Computed values

Crystal; Symmetry; Theory; Remark; Result; experimental value
ε-NbN; P63/mmc; PBEsol; -; volume 10.6 A^3/atom; NbN (Fm-3m): volume = 10.50 Å³/atom (diffraction)
LaSc2O4; Cmcm; PBEsol; without LO-TO splitting; ω_max(Γ) 513 1/cm; -